First-principles data

Bi$_8$PdZnRh$_2$ in Cmmm; r2SCAN; volume 26.1 Å³/atom
InLiC in P6$_3$/mmc; PET-OMAD-S (machine-learned potential); volume 15.4 Å³/atom
In$_4$NSb$_3$ in R3m, at 1.5 gigapascals; PBEsol; volume 28.6 Å³/atom
In4NAs2Sb in R3m; r2SCAN; volume 26.6 Å³/atom
Sn3C2Si3 in P3m1; PBEsol; volume 17.7 Å³/atom
RuN$_3$O$_3$I in P6$_3$mc; HSE06+D3; volume 21.5 Å³/atom
RhLiSi$_2$O$_6$ in R3; HSE06; volume 8.4 Å³/atom
CoAuO$_2$ in P6$_3$/mmc, -2.25% uniaxial strain parallel to [0001]; PET-OMat-S (machine-learned potential); volume 11.1 Å³/atom
In$_2$AgLiSe$_4$ in I$\bar{4}$; PBEsol; volume 26.5 Å³/atom
CdCu$_2$GeSeS$_3$ in Cm, Cm chemical order, 67% hetero-pairs; r2SCAN; volume 20.6 Å³/atom
Sc$_3$C$_2$ in R$\bar{3}$m, at 10 gigapascals; r2SCAN; volume 15.1 Å³/atom
ZrTiS2 in Pmma; r2SCAN; volume 16.3 Å³/atom
InIrS$_4$ in P2/m; r²SCAN+D3(BJ)-ATM+SOC; volume 19.2 Å³/atom
CdPbSTe in I$\bar{4}$m2; SevenNet-l3i5 (machine-learned potential); volume 28.2 Å³/atom
InSc$_2$N in R$\bar{3}$m, +2% uniaxial strain parallel to [0001]; PBEsol; volume 17.0 Å³/atom
rock-salt zirconium nitride; LAK; volume 12.4 Å³/atom [expt.: volume = 11.99 Å³/atom (diffraction)]
URuSb2 in P4/nmm; r2SCAN (remark: doubtful); volume 22.9 Å³/atom
Al$_6$NP$_4$As in P3m1; MACE-MPA-0 (machine-learned potential); volume 19.5 Å³/atom
BiCuPdSeS in Cmc2$_1$; SevenNet-0 (machine-learned potential); volume 21.5 Å³/atom
SrCaIrPtSn4 in Amm2, -1% biaxial strain in the (001) plane; PBEsol; volume 22.7 Å³/atom
ZnCN2 in R-3m; rev-vdW-DF2; volume 10.7 Å³/atom [expt.: ZnCN2 (I-42d): volume = 13.16 Å³/atom (293 K, diffraction)]
In$_5$AgLa in P4/mmm; SevenNet-0 (machine-learned potential); volume 26.3 Å³/atom
BiO$_2$ (bismuth dioxide) in C2/c; PET-OMat-S (machine-learned potential); volume 14.9 Å³/atom [expt.: volume = 13.98 Å³/atom (diffraction)]
BiNaBaS$_3$ in P2$_1$/m; MACE-MPA-0 (machine-learned potential); volume 27.9 Å³/atom